| formula | symmetry | case | functional | remark | computed smallest direct gap [eV] | experiment |
|---|---|---|---|---|---|---|
| Ga2AlP2Sb | P3m1 | - | HSE06 hybrid DFT | - | 0.550 | - |
| delafossite silver indium oxide | - | -3% uniaxial strain along [11-20], other dimensions held | rSCAN | - | 1.535 | unstrained AgInO2 (3-layer polytype, R-3m): smallest direct gap = 3.0 eV (powder, diffuse reflectance) |
| wurtzite-stannite Cu2CdSiSe4 | - | +3% uniaxial strain along [010] | M08-SO | - | 3.689 | - |
| BaO2 | Cmcm | -3.6% uniaxial strain along [010] | GAM | - | 2.399 | - |
| CdPb4Te5 | I4/mmm | - | WC | - | 0.796 | - |
| AuGaS2 | I-42d, tetragonal | - | HSE06 hybrid DFT | - | 1.000 | - |
| ordered Cd0.5Hg0.5Se | P3m1, trigonal | - | MN12-SX | - | 0.479 | - |
| Rb2BaThTe4 | P2/m | - | HISS | - | 2.171 | - |
| Al2NP | R3m, rhombohedral | - | r²SCAN0 | - | 1.272 | - |
| Ge2ZrTiO8 | Cmm2 | on the lattice of Hf2ZrTiO8 | DD-RSH-CAM | - | 4.462 | - |
| ZnTe | P6422 | -2.4% uniaxial strain along [1-100], other dimensions held | EV93 | - | 1.090 | unstrained ZnTe (F-43m): band gap = 2.2 eV (approximate) |
| HgP2 | P6_3/mmc, hexagonal | at 2 GPa | rVV10 | doubtful: the gap is so narrow that the bands may be crossed or inverted | 0.598 | - |
| Ga2BNP2 | Cm, monoclinic | - | DD-PBE0 | - | 1.355 | - |
| Ca2SSe | R-3m | -0.75% uniaxial strain along [0001] | DD-PBE0 | - | 4.247 | - |
| YWN3 | R3c, rhombohedral | at 5 GPa | rSCAN | - | 1.704 | - |
| SrB2SiO6 | R-3 | - | vdW-DF2 | - | 6.110 | - |
| ordered ZnS0.4Se0.4Te0.2 | I-4m2, tetragonal | - | DD-PBE0+SOC | - | 1.937 | - |
| CsScSe2 | C2/c, monoclinic | - | mTASK | - | 3.529 | - |
| antimony pentasulfide (Sb2S5) | C2/c, monoclinic | - | r²SCAN+D3(BJ)-ATM | - | 0.414 | - |
| Ca2Bi2O7 | C2/m, monoclinic | on the lattice of Ca2V2O7 | GGA-PBEsol | - | 0.761 | - |
| Mo2Se3Te | P-6m2 | - | rVV10 | - | 0.661 | Mo2Se3Te (alloy, P63/mmc): optical gap = 1.42 eV (1 layer, photoluminescence peak) |
| LaBiAl2O6 | R3, rhombohedral | +1% biaxial strain in the (0001) plane | HSE06 hybrid DFT | - | 4.653 | - |
| WO3 | Im-3 | - | HISS | doubtful | 2.377 | WO3 (P21/c): smallest direct gap = 3.5 eV (direct optical gap, photoelectrochemical) |
| GeSb2Se4 | R-3m, rhombohedral | at 1.5 GPa | HSE06 hybrid DFT | - | 0.215 | - |